InNbTeO5(TeO3) (Pca21): calculated and measured properties

Volume
- calculated, r2SCAN+rVV10: 13.14 Å³/atom
- calculated, r2SCAN: 13.41 Å³/atom
- experiment: 13.19 Å³/atom (298 K, diffraction)